In2Au2Sb (space group P-3m1, #164) by WC+SOC (remark: doubtful: the k-mesh, or the interpolation on it, may be too coarse) → density of states within about 0.2 eV of the Fermi energy 0.388 states/eV per atom
Al5Cu3Ru (space group I-4m2, #119), uniaxial ε_[100] = +2.4%, ε⊥ = 0 by r²SCAN → density of states within about 0.2 eV of the Fermi energy 0.461 states/eV per atom, E_strain 4.927 meV/atom, uniaxial stress (+ tensile, − compressive) 4.368 GPa
PtIrLaSi2 (space group P4/nmm, #129) by PBEsol+SOC → density of states within about 0.2 eV of the Fermi energy 0.354 states/eV per atom
UPSe (space group P4/nmm, #129) by PBEsol → density of states within about 0.2 eV of the Fermi energy 1.950 states/eV per atom, degree of spin polarisation around EF 80.05 %, maximum atom-resolved spin moment 1.819 μ_B; vs lab value: ordered moment = 1.35 μB (for U, 4 K, neutron powder diffraction)
Hf2NaCl6 (space group P-31m, #162) by TASK → density of states within about 0.2 eV of the Fermi energy 0.857 states/eV per atom
Co2ZrEr (space group Fm-3m, #225), (110) biaxial strain, ε∥ = +3%, ε⊥ = 0 by PBEsol (remark: doubtful) → density of states within about 0.2 eV of the Fermi energy 1.873 states/eV per atom, Fermi velocity averaged over the Fermi surface 1.307 10⁵ m/s, degree of spin polarisation around EF -64.55 %, E_strain 22.52 meV/atom
TaTiVGe3 (space group Imm2, #44), pressure: 15 GPa by optB88-vdW → density of states within about 0.2 eV of the Fermi energy 0.761 states/eV per atom
IrCr2 (space group Fd-3m, #227) by optB88-vdW → density of states within about 0.2 eV of the Fermi energy 0.757 states/eV per atom
RbSiO (space group I4/mmm, #139) by r²SCAN → density of states within about 0.2 eV of the Fermi energy 0.196 states/eV per atom
V5Te4 (space group I4/m), at 6 GPa by BEEF-vdW (remark: doubtful: the result may owe much to the strain of another method's geometry) → density of states within about 0.2 eV of the Fermi energy 0.643 states/eV per atom, degree of spin polarisation around EF -8.66 %, maximum atom-resolved spin moment 0.133 μ_B
Pt4HfScSi2 (space group Amm2, #38) by LDA → density of states within about 0.2 eV of the Fermi energy 0.329 states/eV per atom
ZrTiCN (space group P4/mmm, #123) by LDA → density of states within about 0.2 eV of the Fermi energy 0.290 states/eV per atom, Fermi velocity averaged over the Fermi surface 6.757 10⁵ m/s
TaZrSc2N4 (space group P2/m, #10), +1.5% [001] uniaxial strain by r²SCAN → density of states within about 0.2 eV of the Fermi energy 0.270 states/eV per atom, E_strain 2.984 meV/atom, uniaxial stress (+ tensile, − compressive) 5.848 GPa
ordered Hf0.5Zr1.5PbAs (space group P3m1, #156), at the lattice parameters of HfZr3Sb2As2 by optB88-vdW → density of states within about 0.2 eV of the Fermi energy 0.781 states/eV per atom
Ti5Ta (space group P6/mmm, #191) by LDA → density of states within about 0.2 eV of the Fermi energy 1.197 states/eV per atom
NiIr2 (space group P-3m1, #164), (11-20) in-plane biaxial strain of +1.5% by WC → density of states within about 0.2 eV of the Fermi energy 1.370 states/eV per atom, Fermi velocity averaged over the Fermi surface 3.754 10⁵ m/s